Computed values

PET-MAD-S 1.6 (machine-learned potential) predicts that InWO3 in Pm-3m, cubic has a volume of 12.5 Å³/atom. SCAN gives the (010) surface of Ga3P2As in Imm2 (17.8 Å film) a calculated minimum vertical band gap of 1.563 eV. GGA-PBEsol predicts that the (100) face of InGaAl2N4 in I-4, tetragonal (6.8 Å thin film) has an electron affinity χ of 4.61 eV. GGA-PBE gives the (10-10) surface of wurtzite GaAs in P63mc (3.5 Å film) (remark: doubtful: it includes the strain energy of another functional's geometry) a surface energy per unit area of 0.39 J m-2. As measured, GaAs (zinc-blende, F-43m) has a surface energy of 0.86 J/m² ((110) face). r²SCAN+D3(BJ) gives a 2D sheet of SiH in P-3m1, trigonal (5-layer slab) a valence band maximum below the vacuum level of 5.29 eV. DFT-LDA gives CrSiTe3 in R-3 a maximum local spin moment of 3.491 μ_B. Experiment gives it an ordered moment of 2.86 μB (layered rhombohedral, single crystal, for Cr, 2 K, dc magnetization). SevenNet-0 (machine-learned potential) gives P substituting for Te in antifluorite Rb2Te (sublattice concentration 1/8) a substitutional energy of 2.90 eV. GGA-PBEsol gives Zn substituting for Al in LaAlO3 in Imma, orthorhombic (sublattice concentration 1/8) a M_tot per cell of 1 μ_B and a maximum local spin moment of 0.117 μ_B. HSE06@PBE predicts that the (110) surface of Zn2GeO4 in I-42d (10.1 Å film) has a valence band maximum below the vacuum level of 9.29 eV. r²SCAN predicts that Ni4As3Bi in Imm2, orthorhombic (remark: doubtful: it includes the strain energy of another functional's geometry) has a formation energy from the elements of -0.19 eV per atom. GGA-PBEsol gives 4H-Ge in P63/mmc a volume of 23.0 Å³/atom. In the lab, Ge (Fd-3m) shows a volume of 22.63 Å³/atom (diffraction). PBE+D3(BJ) gives a 2D sheet of MoSe2 in P21/m, monoclinic (4-layer slab) an energy of cleavage of 0.54 J m-2.